{"compound": "NaYCo4O8", "space_group": "F-43m", "system": "-2% equibiaxial strain in (001)", "method": "DFT-PBEsol", "theoretical lowest direct band-gap energy E_dir [eV]": 0.905}
{"compound": "cubic zinc peroxide", "system": "+3% [111] uniaxial strain, lateral dimensions fixed", "method": "mTASK", "theoretical lowest direct band-gap energy E_dir [eV]": 4.099}
{"compound": "C5As4", "space_group": "R3c", "method": "rev-vdW-DF2", "theoretical lowest direct band-gap energy E_dir [eV]": 1.579}
{"compound": "As2SSe2", "space_group": "R-3m", "method": "rev-vdW-DF2", "theoretical lowest direct band-gap energy E_dir [eV]": 0.297}
{"compound": "molybdenum disulphide (MoS2)", "space_group": "P-6m2", "method": "r2SCAN+D3(BJ)", "theoretical lowest direct band-gap energy E_dir [eV]": 1.767}
{"compound": "sulfur (S)", "space_group": "P2_1/c", "system": "-3.6% [001] uniaxial strain", "method": "HSE06+D3", "theoretical lowest direct band-gap energy E_dir [eV]": 3.581, "strain energy [meV atom⁻¹]": 0.977, "longitudinal stress in uniaxial tension (+) or compression (−) [GPa]": -0.263}
{"compound": "Mg3Sn2ZnO6", "space_group": "P4mm", "system": "at 3 GPa", "method": "HSE06+D3", "theoretical lowest direct band-gap energy E_dir [eV]": 2.599}
{"compound": "C6H8Al2O4", "space_group": "P-1", "system": "+2% [001] uniaxial strain", "method": "HSE06+D3(BJ)", "theoretical lowest direct band-gap energy E_dir [eV]": 4.373}
{"compound": "Mg2Pb2ZnSe5", "space_group": "Imm2", "method": "DFT-HSE06", "theoretical lowest direct band-gap energy E_dir [eV]": 1.912}
{"compound": "Rb2SrSn2S4", "space_group": "C2/m", "system": "(001) biaxial strain, ε_∥ = +2%, ε_⊥ = 0", "method": "evGW@r2SCAN", "theoretical lowest direct band-gap energy E_dir [eV]": 2.187}
{"compound": "Li2CdSnS4", "space_group": "I-42m", "method": "r2SCANh", "theoretical lowest direct band-gap energy E_dir [eV]": 3.055, "experiment": "Li2CdSnS4 (Pmn21): band gap = 3.26 eV (powder, diffuse reflectance)"}
{"compound": "In3Ga3PAs5", "space_group": "R3", "system": "+0.5% [0001] uniaxial strain", "method": "r2SCAN0", "theoretical lowest direct band-gap energy E_dir [eV]": 1.387}
{"compound": "C7H8S", "space_group": "P21", "system": "+3.6% biaxial strain in the (010) plane", "method": "M08-HX", "theoretical lowest direct band-gap energy E_dir [eV]": 6.778}
{"compound": "C7H6N2", "space_group": "P21", "system": "at 2 GPa", "method": "HSE06+D3", "theoretical lowest direct band-gap energy E_dir [eV]": 4.407}
{"compound": "YAuOS", "space_group": "Cmme", "system": "constrained to the LaAuOS lattice", "method": "GW (G0W0 from HSE06)", "theoretical lowest direct band-gap energy E_dir [eV]": 1.255}
{"compound": "AuTlBr4", "space_group": "C2/m", "method": "PBE0", "theoretical lowest direct band-gap energy E_dir [eV]": 2.535}
{"compound": "Ba2AuO2I", "space_group": "R-3m", "method": "MGGAC", "theoretical lowest direct band-gap energy E_dir [eV]": 2.582}
{"compound": "vacancy-ordered double perovskite Rb2SeBr6", "space_group": "Fm-3m", "system": "+1.2% [111] uniaxial strain", "method": "DFT-PBEsol", "theoretical lowest direct band-gap energy E_dir [eV]": 1.941}
{"compound": "ordered Cd0.5Zn0.5Se", "space_group": "Pna2_1", "system": "constrained to the CdZnS2 lattice", "method": "DFT-r2SCAN", "theoretical lowest direct band-gap energy E_dir [eV]": 1.879, "experiment": "unstrained Cd0.5Zn0.5Se (alloy, F-43m): band gap = 2.1 eV (experimental value quoted from Adachi's 2009 compilation)"}
{"compound": "H4PbNCl3", "space_group": "R3", "method": "SCAN+rVV10", "theoretical lowest direct band-gap energy E_dir [eV]": 3.161}
{"compound": "ordered Mg0.5Zn0.5Te", "space_group": "Pmn2_1", "system": "+3% [100] uniaxial strain", "method": "DD-RSH-CAM", "theoretical lowest direct band-gap energy E_dir [eV]": 2.744}
{"compound": "SrNiBr6", "space_group": "R-3", "method": "DFT-r2SCAN", "theoretical lowest direct band-gap energy E_dir [eV]": 0.628}
{"compound": "indium(III) sulfide (In2S3)", "space_group": "R-3c", "system": "+0.5% [11-20] uniaxial strain", "method": "DFT-HSE06", "theoretical lowest direct band-gap energy E_dir [eV]": 1.692, "strain energy [meV atom⁻¹]": 0.131, "longitudinal stress in uniaxial tension (+) or compression (−) [GPa]": 0.411, "experiment": "unstrained In2S3 (β, I41/amd): smallest direct gap = 2.03 eV (300 K, optical)"}
{"compound": "ordered Mg0.5Zn0.5O", "space_group": "Cm", "system": "+0.8% equibiaxial strain in (001)", "method": "DFT-r2SCAN", "theoretical lowest direct band-gap energy E_dir [eV]": 2.367, "experiment": "Mg0.5Zn0.5O (alloy, P63mc): band gap = 4.5 eV (film)"}